{"compound": "WC-type molybdenum mononitride", "method": "PBEsol", "density of states N(E) averaged over approximately EF ± 0.2 eV [states/eV per atom]": 0.531, "average Fermi velocity [10⁵ m/s]": 6.425}
{"compound": "ScGaN2", "space_group": "R-3m", "system": "on the lattice of ScInN2", "method": "PBEsol", "calculated smallest valence-to-conduction band gap at the same k-point [eV]": 1.970}
{"compound": "Sr2ZrSnO6", "space_group": "P4mm", "method": "HSE06@PBE", "calculated smallest valence-to-conduction band gap at the same k-point [eV]": 4.768}
{"compound": "Cd2ZnTe3", "space_group": "Imm2", "system": "+1.5% uniaxial strain along [001]", "method": "MACE-MPA-0 (machine-learned potential)", "energy relative to the unstrained structure [meV/atom]": 0.569, "uniaxial stress σ (positive in tension) [GPa]": 0.364}
{"compound": "willemite-II trisilicon tetranitride", "space_group": "I-43d", "system": "under uniaxial strain of -1% in the [111] direction", "method": "PBEsol", "calculated smallest valence-to-conduction band gap at the same k-point [eV]": 4.058, "observed": "unstrained Si3N4 (c (cubic), Fd-3m): band gap 4.8 eV"}
{"compound": "Ba2ZrSnO6", "space_group": "P4/mmm", "system": "-1.5% isotropic strain within the (100) plane", "method": "PBEsol", "c [Å]": 8.154, "density [g/cm3]": 6.827, "average nearest-neighbour interatomic distance [Å]": 2.220, "smallest first-neighbour distance of oxygen [Å]": 2.020, "distance from oxygen to the furthest atom in its first coordination sphere [Å]": 2.106, "strain perpendicular to the (100) plane [%]": 0.891}
{"compound": "orthorhombic tridymite (silicon(IV) oxide)", "space_group": "C2221", "system": "under uniaxial strain of -1% in the [010] direction", "method": "PET-OMat-S (machine-learned potential)", "energy relative to the unstrained structure [meV/atom]": 0.374, "uniaxial stress σ (positive in tension) [GPa]": -0.745}
{"compound": "MgCdSTe", "space_group": "R3m", "system": "+0.5% biaxial strain in the (11-20) plane", "method": "PBE", "remark": "doubtful", "mean clamped-ion dielectric constant": 6.335, "zero-frequency electronic refractive index (directional average)": 2.517}
{"compound": "Co2NiSi6", "space_group": "P-3m1", "system": "at 8 GPa", "method": "r²SCAN", "calculated Eg [eV]": 0.00}
{"compound": "wurtz-stannite CZSiS", "system": "-3.6% isotropic strain within the (001) plane", "method": "GLLB-SC", "calculated Eg [eV]": 3.09, "observed": "unstrained Cu2ZnSiS4 (orthorhombic, wurtzite-derived, Pmn21): band gap 2.94 eV"}
{"compound": "zinc-blende aluminium nitride", "system": "ε_biax = +2.25% in the (111) plane, all other strains zero", "method": "GW (G0W0 from PBEsol)", "calculated Eg [eV]": 4.56, "observed": "unstrained AlN (zinc blende, F-43m): band gap 5.34 eV (indirect)"}
{"compound": "LiCrS2", "space_group": "P-3m1", "method": "PBEsol", "largest local spin magnetic moment μ_spin [Bohr magnetons]": 2.821, "observed": "ordered moment 2.26 μB (for Cr, powder neutron diffraction)"}
{"compound": "iron platinum (FePt)", "space_group": "Pm-3m", "method": "SevenNet-l3i5 (machine-learned potential)", "remark": "not the ground state", "cell volume per atom [Å3/atom]": 14.4, "observed": "FePt (P4/mmm): volume 13.70 Å³/atom (diffraction)"}
{"compound": "In4AlAs5", "space_group": "R3m", "method": "r²SCAN", "ΔHf [eV per atom]": -0.42}
{"compound": "GaAlAsP", "space_group": "Cm", "system": "+3% strain along [100], no Poisson relaxation", "method": "LAK", "calculated Eg [eV]": 2.06}
{"compound": "CoZr3Ni2Si3", "space_group": "P3m1", "system": "-2% isotropic strain within the (0001) plane", "method": "PBE", "density of states N(E) averaged over approximately EF ± 0.2 eV [states/eV per atom]": 0.537, "energy relative to the unstrained structure [meV/atom]": 7.759, "direction-averaged in-plane stress σip (positive for tension) [GPa]": -3.458}
{"compound": "Ge5Si3", "space_group": "Pmm2", "method": "PBE", "calculated smallest valence-to-conduction band gap at the same k-point [eV]": 0.617}
{"compound": "YGaAl2N4", "space_group": "P2/m", "method": "SevenNet-l3i5 (machine-learned potential)", "cell volume per atom [Å3/atom]": 10.3}
{"compound": "TiCo", "space_group": "P4/mmm", "system": "at 9 GPa", "method": "CHGNet 0.3.0 (machine-learned potential)", "cell volume per atom [Å3/atom]": 12.4}
{"compound": "Cu2CaGeTe4", "space_group": "I-42m", "system": "at 4 GPa", "method": "PBEsol", "density [g/cm3]": 6.433, "average nearest-neighbour interatomic distance [Å]": 2.665, "average distance from the Ca site to its 4 nearest neighbors [Å]": 3.204}
{"compound": "SnSi5Ge6", "space_group": "Pmm2", "method": "SevenNet-0 (machine-learned potential)", "Voigt–Reuss–Hill shear modulus [GPa]": 25.43, "Hill-averaged Young's modulus [GPa]": 67.71, "Poisson's ratio (Voigt–Reuss–Hill average)": 0.331, "calculated Vickers hardness (empirical relation) [GPa]": 3.841, "polycrystalline longitudinal sound velocity [km s⁻¹]": 4.896, "transverse elastic wave velocity in the polycrystal [km s⁻¹]": 2.461}
{"compound": "AISe (AgInSe2)", "space_group": "P4/mmm", "system": "lattice fixed to that of AgBiSe2", "method": "LDA", "calculated Eg [eV]": 0.00, "observed": "unstrained AgInSe2 (chalcopyrite, I-42d): band gap 1.24 eV"}
{"compound": "CoCu", "space_group": "P-6m2", "method": "PBEsol", "cell length a [Å]": 2.461, "c [Å]": 4.184, "density [g/cm3]": 9.269, "average nearest-neighbour interatomic distance [Å]": 2.461, "smallest first-neighbour distance of cobalt [Å]": 2.461, "distance from cobalt to the furthest atom in its first coordination sphere [Å]": 2.529}
{"compound": "ZrWO5", "space_group": "Pmn21", "system": "+1.2% isotropic strain within the (010) plane", "method": "PBEsol", "cell length a [Å]": 3.885, "unit-cell edge length b [Å]": 3.882, "c [Å]": 13.55, "density [g/cm3]": 5.770, "average nearest-neighbour interatomic distance [Å]": 1.902, "smallest first-neighbour distance of oxygen [Å]": 1.780}
{"compound": "FeCo2", "space_group": "P-3m1", "method": "MEAM (force field)", "cell volume per atom [Å3/atom]": 11.4}
{"compound": "Si4GeC3", "space_group": "Cm", "method": "MACE-MPA-0 (machine-learned potential)", "cell volume per atom [Å3/atom]": 12.9}
{"compound": "FeAl", "space_group": "Pm-3m", "system": "+2.4% biaxial strain in the (001) plane", "method": "r²SCAN", "magnetization M [μB per atom]": 0.88}
{"compound": "HfZrSe2Te2", "space_group": "P2/m", "method": "r²SCAN+D3(BJ)", "smallest first-neighbour distance of tellurium [Å]": 2.876, "distance from tellurium to the furthest atom in its first coordination sphere [Å]": 2.895}
{"compound": "NaCrSe2", "space_group": "R-3m", "system": "+3% shear deformation between [0001] and [1-100]", "method": "PW91", "largest local spin magnetic moment μ_spin [Bohr magnetons]": 3.033, "energy relative to the unstrained structure [meV/atom]": 1.509, "shear stress [GPa]": 0.774, "observed": "unstrained NaCrSe2 (R-3m): ordered moment 2.36 μB (for Cr, powder neutron diffraction)"}
{"compound": "Ti3VGe4Si4", "space_group": "Imm2", "method": "revTPSS", "density of states N(E) averaged over approximately EF ± 0.4 eV [states/eV per atom]": 0.645}
{"compound": "TiAl", "space_group": "Cmmm", "system": "on the lattice of MoAl", "method": "r²SCAN", "remark": "without LO-TO splitting", "top zone-centre optical mode [cm-1]": 389}
{"compound": "TaNbN2", "space_group": "Cm", "method": "PW91", "remark": "doubtful: it includes the strain energy of another functional's geometry", "ΔHf [eV per atom]": -1.17}